Computed values

At the DFT-r2SCAN level, hexagonal zinc(II) sulfide shows an electron effective mass m_n* (density of states) of 0.20 m0, a 300 K effective density of conduction-band states N_C of 2.3e+18 cm^-3, an energy separation between the two lowest conduction bands of 0.74 eV, an effective mass (holes) of 1.1 m0, a DOS effective mass m*_DOS (holes) of 1.7 m0 and a valence band effective density of states N_v at 300 K of 5.7e+19 cm^-3. Measurements on it find a hole mass of 1.4 m_e (along c, top).
At the r²SCAN+rVV10 level, hexagonal lead sulphide (space group P63/m, #176) shows an electron effective mass m_n* (density of states) of 3.0 m0, a 300 K effective density of conduction-band states N_C of 1.3e+20 cm^-3, an energy separation between the two lowest conduction bands of 0.37 eV, an effective mass (holes) of 0.74 m0, a DOS effective mass m*_DOS (holes) of 2.2 m0 and a valence band effective density of states N_v at 300 K of 8.1e+19 cm^-3. In experiments on PbS (Fm-3m), the hole mass is 0.1 m_e.
At the DFT-r2SCAN level, monoclinic NdCuMgSe3 (space group P21/m, #11) shows an electron effective mass m_n* (density of states) of 0.51 m0, a 300 K effective density of conduction-band states N_C of 9.1e+18 cm^-3, an energy separation between the two lowest conduction bands of 0.38 eV, an effective mass (holes) of 1.1 m0, a DOS effective mass m*_DOS (holes) of 2.9 m0 and a valence band effective density of states N_v at 300 K of 1.2e+20 cm^-3.
According to r²SCAN+U, monoclinic Mg3MnO2(BO3)2 (space group C2/m, #12) has an electron effective mass m_n* (density of states) of 11 m0, a 300 K effective density of conduction-band states N_C of 8.7e+20 cm^-3, a separation between the lowest conduction band and the next one of the same spin of 0.13 eV, an absolute energy difference between the majority- and minority-spin conduction band edges of 0.75 eV, an effective mass (holes) of 1.4 m0 and a DOS effective mass m*_DOS (holes) of 0.98 m0.
According to DFT-r2SCAN, Li3Ca2PaSe6 (space group C2/m) has an electron effective mass m_n* (density of states) of 21 m0, a 300 K effective density of conduction-band states N_C of 2.4e+21 cm^-3, an energy separation between the two lowest conduction bands of 0.13 eV, an effective mass (holes) of 1.5 m0, a DOS effective mass m*_DOS (holes) of 4.6 m0 and a valence band effective density of states N_v at 300 K of 2.5e+20 cm^-3.
At the r²SCAN+rVV10 level, monoclinic C11H16Cl3N3OV (space group P21, #4) shows an electron effective mass m_n* (density of states) of 8.5 m0, a 300 K effective density of conduction-band states N_C of 6.2e+20 cm^-3, a separation between the lowest conduction band and the next one of the same spin of 0.00 eV, an absolute energy difference between the majority- and minority-spin conduction band edges of 0.36 eV, an effective mass (holes) of 27 m0 and a DOS effective mass m*_DOS (holes) of 11 m0.
According to r²SCAN+U, CaCo3(CO3)4 (space group P1) has an electron effective mass m_n* (density of states) of 24 m0, a 300 K effective density of conduction-band states N_C of 3e+21 cm^-3, a separation between the lowest conduction band and the next one of the same spin of 0.01 eV, an effective mass (holes) of 16 m0, a DOS effective mass m*_DOS (holes) of 15 m0 and a valence band effective density of states N_v at 300 K of 1.5e+21 cm^-3.
At the r²SCAN+rVV10 level, Cs2CaZn2S4 (space group C2/m) shows an electron effective mass m_n* (density of states) of 0.60 m0, a 300 K effective density of conduction-band states N_C of 1.2e+19 cm^-3, an energy separation between the two lowest conduction bands of 0.19 eV, an effective mass (holes) of 1.2 m0, a DOS effective mass m*_DOS (holes) of 2.9 m0 and a valence band effective density of states N_v at 300 K of 1.3e+20 cm^-3.
According to r²SCAN+U, trigonal MnPtTeO6 (space group P-31c, #163) has an electron effective mass m_n* (density of states) of 4.2 m0, a 300 K effective density of conduction-band states N_C of 2.2e+20 cm^-3, a separation between the lowest conduction band and the next one of the same spin of 0.18 eV, an effective mass (holes) of 5.2 m0, a DOS effective mass m*_DOS (holes) of 9.5 m0 and a valence band effective density of states N_v at 300 K of 7.3e+20 cm^-3.
According to r²SCAN+U, CeCr3(BO3)4 (space group R32) has an electron effective mass m_n* (density of states) of 2.1 m0, a 300 K effective density of conduction-band states N_C of 7.5e+19 cm^-3, a separation between the lowest conduction band and the next one of the same spin of 0.02 eV, an absolute energy difference between the majority- and minority-spin conduction band edges of 0.84 eV, a DOS effective mass m*_DOS (holes) of 21 m0 and a valence band effective density of states N_v at 300 K of 2.4e+21 cm^-3.
At the DFT-r2SCAN level, monoclinic CuZnF5 (space group P21/c, #14) shows an electron effective mass m_n* (density of states) of 8.4 m0, a 300 K effective density of conduction-band states N_C of 6.1e+20 cm^-3, a separation between the lowest conduction band and the next one of the same spin of 0.00 eV, an effective mass (holes) of 7.7 m0, a DOS effective mass m*_DOS (holes) of 9.9 m0 and a valence band effective density of states N_v at 300 K of 7.8e+20 cm^-3.
According to r²SCAN+rVV10, tetragonal ZnMnTe2 (space group P-4m2, #115) has an electron effective mass m_n* (density of states) of 0.67 m0, a 300 K effective density of conduction-band states N_C of 1.4e+19 cm^-3, a separation between the lowest conduction band and the next one of the same spin of 0.39 eV, an effective mass (holes) of 1.2 m0, a DOS effective mass m*_DOS (holes) of 2.7 m0 and a valence band effective density of states N_v at 300 K of 1.1e+20 cm^-3.
According to r²SCAN+rVV10, RaSr3Cl8 (space group I4/mmm) has an electron effective mass m_n* (density of states) of 0.48 m0, a 300 K effective density of conduction-band states N_C of 8.3e+18 cm^-3, an energy separation between the two lowest conduction bands of 0.25 eV, an effective mass (holes) of 1.3 m0, a DOS effective mass m*_DOS (holes) of 3.9 m0 and a valence band effective density of states N_v at 300 K of 1.9e+20 cm^-3.
According to DFT-r2SCAN, rhombohedral Bi3InO6 (space group R-3, #148) has an electron effective mass m_n* (density of states) of 1.8 m0, a 300 K effective density of conduction-band states N_C of 6.2e+19 cm^-3, an energy separation between the two lowest conduction bands of 0.29 eV, an effective mass (holes) of 3.5 m0, a DOS effective mass m*_DOS (holes) of 9.2 m0 and a valence band effective density of states N_v at 300 K of 7e+20 cm^-3.
At the DFT-r2SCAN level, rhombohedral aluminium oxide (space group R3m, #160) shows an electron effective mass m_n* (density of states) of 0.39 m0, a 300 K effective density of conduction-band states N_C of 6e+18 cm^-3, an energy separation between the two lowest conduction bands of 3.41 eV, an effective mass (holes) of 0.90 m0, a DOS effective mass m*_DOS (holes) of 1.1 m0 and a valence band effective density of states N_v at 300 K of 2.8e+19 cm^-3.
According to DFT-r2SCAN, monoclinic Pr3GeO5(PO4) (space group P21/c, #14) has an electron effective mass m_n* (density of states) of 0.83 m0, a 300 K effective density of conduction-band states N_C of 1.9e+19 cm^-3, an energy separation between the two lowest conduction bands of 0.02 eV, an effective mass (holes) of 9.8 m0, a DOS effective mass m*_DOS (holes) of 9.5 m0 and a valence band effective density of states N_v at 300 K of 7.3e+20 cm^-3.
According to DFT-r2SCAN, Cs3TmF6 (space group P-1) has an electron effective mass m_n* (density of states) of 0.49 m0, a 300 K effective density of conduction-band states N_C of 8.6e+18 cm^-3, an energy separation between the two lowest conduction bands of 1.27 eV, an effective mass (holes) of 9.0 m0, a DOS effective mass m*_DOS (holes) of 9.1 m0 and a valence band effective density of states N_v at 300 K of 6.9e+20 cm^-3.
At the r²SCAN+rVV10 level, triclinic C18H24N6O6S2 (space group P-1, #2) shows an electron effective mass m_n* (density of states) of 6.7 m0, a 300 K effective density of conduction-band states N_C of 4.4e+20 cm^-3, an energy separation between the two lowest conduction bands of 0.71 eV, an effective mass (holes) of 3.8 m0, a DOS effective mass m*_DOS (holes) of 3.8 m0 and a valence band effective density of states N_v at 300 K of 1.9e+20 cm^-3.
At the r²SCAN+rVV10 level, triclinic C2H12F6N6Zr (space group P-1, #2) shows an electron effective mass m_n* (density of states) of 26 m0, a 300 K effective density of conduction-band states N_C of 3.3e+21 cm^-3, an energy separation between the two lowest conduction bands of 0.00 eV, an effective mass (holes) of 9.7 m0, a DOS effective mass m*_DOS (holes) of 11 m0 and a valence band effective density of states N_v at 300 K of 9e+20 cm^-3.
According to r²SCAN+U, tetragonal cobaltous arsenate (space group I-4, #82) has an electron effective mass m_n* (density of states) of 0.28 m0, a 300 K effective density of conduction-band states N_C of 3.8e+18 cm^-3, a separation between the lowest conduction band and the next one of the same spin of 0.55 eV, an absolute energy difference between the majority- and minority-spin conduction band edges of 0.04 eV, an effective mass (holes) of 17 m0 and a DOS effective mass m*_DOS (holes) of 12 m0.
At the DFT-r2SCAN level, trigonal RbCrOsO6 (space group P312, #149) shows an electron effective mass m_n* (density of states) of 13 m0, a 300 K effective density of conduction-band states N_C of 1.2e+21 cm^-3, a separation between the lowest conduction band and the next one of the same spin of 0.01 eV, an effective mass (holes) of 3.0 m0, a DOS effective mass m*_DOS (holes) of 6.4 m0 and a valence band effective density of states N_v at 300 K of 4e+20 cm^-3.
According to r²SCAN+U+rVV10, cubic Cs2SnVBr6 (space group Fm-3m, #225) has an electron effective mass m_n* (density of states) of 3.5 m0, a 300 K effective density of conduction-band states N_C of 1.6e+20 cm^-3, a separation between the lowest conduction band and the next one of the same spin of 0.00 eV, an effective mass (holes) of 14 m0, a DOS effective mass m*_DOS (holes) of 17 m0 and a valence band effective density of states N_v at 300 K of 1.7e+21 cm^-3.
At the DFT-r2SCAN level, monoclinic Zr(PO4)F (space group C2/c, #15) shows an electron effective mass m_n* (density of states) of 3.7 m0, a 300 K effective density of conduction-band states N_C of 1.8e+20 cm^-3, an energy separation between the two lowest conduction bands of 0.23 eV, an effective mass (holes) of 5.9 m0, a DOS effective mass m*_DOS (holes) of 12 m0 and a valence band effective density of states N_v at 300 K of 9.9e+20 cm^-3.
According to r²SCAN+rVV10, C18H10Cl2N2O (space group P-1) has an electron effective mass m_n* (density of states) of 8.8 m0, a 300 K effective density of conduction-band states N_C of 6.5e+20 cm^-3, an energy separation between the two lowest conduction bands of 0.02 eV, an effective mass (holes) of 18 m0, a DOS effective mass m*_DOS (holes) of 8.2 m0 and a valence band effective density of states N_v at 300 K of 5.9e+20 cm^-3.
According to r²SCAN+rVV10, Cs2InSn2Br7 (space group I4/mmm) has an electron effective mass m_n* (density of states) of 0.84 m0, a 300 K effective density of conduction-band states N_C of 1.9e+19 cm^-3, an energy separation between the two lowest conduction bands of 0.00 eV, an effective mass (holes) of 0.18 m0, a DOS effective mass m*_DOS (holes) of 0.48 m0 and a valence band effective density of states N_v at 300 K of 8.5e+18 cm^-3.
According to r²SCAN+rVV10, tetragonal BaAl2Te4 (space group P4/nbm, #125) has an electron effective mass m_n* (density of states) of 0.32 m0, a 300 K effective density of conduction-band states N_C of 4.6e+18 cm^-3, an energy separation between the two lowest conduction bands of 1.09 eV, an effective mass (holes) of 0.81 m0, a DOS effective mass m*_DOS (holes) of 1.8 m0 and a valence band effective density of states N_v at 300 K of 5.9e+19 cm^-3.
According to DFT-r2SCAN, tetragonal K5TlF8 (space group I-4, #82) has an electron effective mass m_n* (density of states) of 1.1 m0, a 300 K effective density of conduction-band states N_C of 3e+19 cm^-3, an energy separation between the two lowest conduction bands of 4.76 eV, an effective mass (holes) of 13 m0, a DOS effective mass m*_DOS (holes) of 31 m0 and a valence band effective density of states N_v at 300 K of 4.2e+21 cm^-3.
According to r²SCAN+rVV10, monoclinic Sr3Ge2P4 (space group P21/c, #14) has an electron effective mass m_n* (density of states) of 1.7 m0, a 300 K effective density of conduction-band states N_C of 5.4e+19 cm^-3, an energy separation between the two lowest conduction bands of 0.00 eV, an effective mass (holes) of 0.82 m0, a DOS effective mass m*_DOS (holes) of 0.98 m0 and a valence band effective density of states N_v at 300 K of 2.4e+19 cm^-3.
At the r²SCAN+rVV10 level, monoclinic BaTiS4 (space group C2/c, #15) shows an electron effective mass m_n* (density of states) of 6.1 m0, a 300 K effective density of conduction-band states N_C of 3.8e+20 cm^-3, an energy separation between the two lowest conduction bands of 0.01 eV, an effective mass (holes) of 1.3 m0, a DOS effective mass m*_DOS (holes) of 3.0 m0 and a valence band effective density of states N_v at 300 K of 1.3e+20 cm^-3.
According to r²SCAN+rVV10, MgSO4·4H2O (space group P21/c) has an electron effective mass m_n* (density of states) of 0.51 m0, a 300 K effective density of conduction-band states N_C of 9.3e+18 cm^-3, an energy separation between the two lowest conduction bands of 0.75 eV, an effective mass (holes) of 22 m0, a DOS effective mass m*_DOS (holes) of 15 m0 and a valence band effective density of states N_v at 300 K of 1.5e+21 cm^-3.
At the r²SCAN+rVV10 level, trigonal K3SrCd2Cl9 (space group P-3m1, #164) shows an electron effective mass m_n* (density of states) of 0.40 m0, a 300 K effective density of conduction-band states N_C of 6.3e+18 cm^-3, an energy separation between the two lowest conduction bands of 1.53 eV, an effective mass (holes) of 1.3 m0, a DOS effective mass m*_DOS (holes) of 6.4 m0 and a valence band effective density of states N_v at 300 K of 4.1e+20 cm^-3.
At the DFT-r2SCAN level, monoclinic CsYbP2O7 (space group P21/c, #14) shows an electron effective mass m_n* (density of states) of 12 m0, a 300 K effective density of conduction-band states N_C of 1e+21 cm^-3, a separation between the lowest conduction band and the next one of the same spin of 0.00 eV, an absolute energy difference between the majority- and minority-spin conduction band edges of 4.57 eV, an effective mass (holes) of 38 m0 and a DOS effective mass m*_DOS (holes) of 12 m0.